According to DFT-PBEsol, Al substituting for Si in CaMnSi [P4/nmm] (25% Al) has an a-axis length of 4.068 angstrom, a c of 6.972 angstrom, an average distance from the dopant site to its 4 nearest neighbors of 2.488 angstrom and a relative change in volume per atom of 0.444 %.

According to DFT (LDA), a (001) thin film of strontium monosulfide (SrS) (about 9 Å thick) has an a-axis length of 4.179 angstrom, a mean NN distance of 2.928 angstrom and a z_max − z_min of the atomic positions of 5.905 angstrom.

According to DFT (LDA), a Va_Sn^0 center (site 5 of 9) in Sn9Si [Cm] (30-atom cell) has an electronic density of states near the Fermi level (within about 0.4 eV) of 0.307 states/eV per atom.

According to DFT-PBE, the hcp titanium (10-10) surface (5.1 Å film) has a surface energy per unit area of 2.0 J/m2. Experimentally, Ti (P63/mmc) has a mean surface energy of 1.7 J/m².

At the DFT-PBE level, a neutral Ta vacancy in ferroelectric LiTaO3 [R3c] (40-atom cell, from the pure elements) shows an E_form of 17.7 eV.

At the DFT-PBE level, a (001) thin film of indium monophosphide (InP) (about 14 Å thick, with Ga for the outermost In) (remark: doubtful) shows an electronic density of states near the Fermi level (within about 0.2 eV) of 0.554 states/eV per atom.

According to DFT-PBE, the cubic columbium carbide (001) surface (4.4 Å film) (remark: doubtful: it includes the strain energy of another functional's geometry) has a surface energy per unit area of 1.5 J/m2. Experimentally, NbC (Fm-3m) has a mean surface energy of 2.35 J/m².

At the rVV10 level, a sheet of AuH4CoO4 [P-1] (2 layers) shows a CBM depth below vacuum of 3.3 eV.

At the PET-OMAD-S (machine-learned potential) level, Cs2CaSnBr6 [P4/mmm] shows a V/N of 37 Å3/atom.

At the DFT-PBE level, the (0001) surface of InGaO3 [R-3] (14.1 Å film) (remark: doubtful: it includes the strain energy of another functional's geometry) shows a surface energy per unit area of 1.1 J/m2.

At the DFT-PBE level, the ZrHfN2 (010) surface [C2/m] (8.1 Å film) shows a mean NN distance of 2.178 angstrom, a z_max − z_min of the slab's atomic positions of 6.268 angstrom and a separation of the closest pair of atoms of 2.136 angstrom.

According to DFT-PBEsol, Ti2Ni2In [P42/mnm] has an a-axis length of 6.843 angstrom, a c of 6.175 angstrom, a crystal density of 7.533 g/cm^3, a mean NN distance of 2.529 angstrom and a separation of the closest pair of atoms of 2.450 angstrom. Experimentally, it has a = 6.943, c = 6.232 Å (powder, X-ray diffraction).